DFT results

Ni₃NbGe₂ (space group P6₃/mmc)
functional: AM05
electronic DOS in a window of about ±0.4 eV centered on the Fermi energy: 0.655 states/eV per atom

W6CoPtNi4 (space group Amm2), -4.5% biaxial strain in the (100) plane
functional: vdW-DF-cx
electronic DOS in a window of about ±0.4 eV centered on the Fermi energy: 0.844 states/eV per atom

Sn₂Cu₄SeSTe₄ (space group Cm)
functional: DFT (LDA)
electronic DOS in a window of about ±0.4 eV centered on the Fermi energy: 0.269 states/eV per atom

pentatantalum trisilicide (Ta₅Si₃) (space group I4/mcm), in the Pu₅Si₃ lattice
functional: DFT (LDA)
electronic DOS in a window of about ±0.4 eV centered on the Fermi energy: 0.664 states/eV per atom

PbZr₂KO₆ (space group C2/c)
functional: DFT (LDA)
electronic DOS in a window of about ±0.4 eV centered on the Fermi energy: 0.226 states/eV per atom

HfZr3Si8 (space group P-1)
functional: r2SCAN+D3(BJ)-ATM
electronic DOS in a window of about ±0.4 eV centered on the Fermi energy: 0.252 states/eV per atom

Ga₈Mn₃Hf (space group P3m1)
functional: TM
electronic DOS in a window of about ±0.4 eV centered on the Fermi energy: 0.464 states/eV per atom
electron spin polarization in an energy window around EF: -8.77 %
max. atomic spin moment ms: 3.671 μB

Al₃RuNb₂ (space group P6₃/mmc)
functional: WC
electronic DOS in a window of about ±0.4 eV centered on the Fermi energy: 0.657 states/eV per atom

Au₃CuNi₈ (space group P6̄m2), under 1.5 GPa
functional: GAM
electronic DOS in a window of about ±0.4 eV centered on the Fermi energy: 1.504 states/eV per atom
electron spin polarization in an energy window around EF: -72.13 %
max. atomic spin moment ms: 0.617 μB

In₆Ti₆P₂N (space group C2/m)
functional: DFT (r2SCAN)
electronic DOS in a window of about ±0.4 eV centered on the Fermi energy: 0.563 states/eV per atom

ferberite (FeWO4) (space group P2/c), +2.25% biaxial strain in the (001) plane
functional: r2SCAN+SOC
electronic DOS in a window of about ±0.4 eV centered on the Fermi energy: 0.388 states/eV per atom
max. atomic spin moment ms: 3.701 μB
maximum absolute local orbital moment: 0.073 μB
expt.: unstrained FeWO4 (P2/c): ordered moment 4.75 μB (for Fe, 30 K, neutron powder diffraction)

Hf₂SiNi₄Ge₄ (space group Immm)
functional: hybrid DFT (HSE06)
electronic DOS in a window of about ±0.4 eV centered on the Fermi energy: 0.315 states/eV per atom

PbFeGe (space group P4/mbm)
functional: rSCAN
electronic DOS in a window of about ±0.4 eV centered on the Fermi energy: 0.570 states/eV per atom
electron spin polarization in an energy window around EF: -30.93 %
max. atomic spin moment ms: 2.733 μB

CrTa₂Ge₃C₆ (space group P3m1)
functional: MGGAC
electronic DOS in a window of about ±0.4 eV centered on the Fermi energy: 0.252 states/eV per atom
electron spin polarization in an energy window around EF: -2.11 %
max. atomic spin moment ms: 2.480 μB

PbCdTl₂S₄ (space group P4₂/mcm)
functional: DFT (r2SCAN)
electronic DOS in a window of about ±0.4 eV centered on the Fermi energy: 0.394 states/eV per atom
total-energy difference E − E(ordered I4̄2m): 89.41 meV/atom

Mo₄VNb (space group P2₁/m)
functional: DFT (r2SCAN)
electronic DOS in a window of about ±0.4 eV centered on the Fermi energy: 0.543 states/eV per atom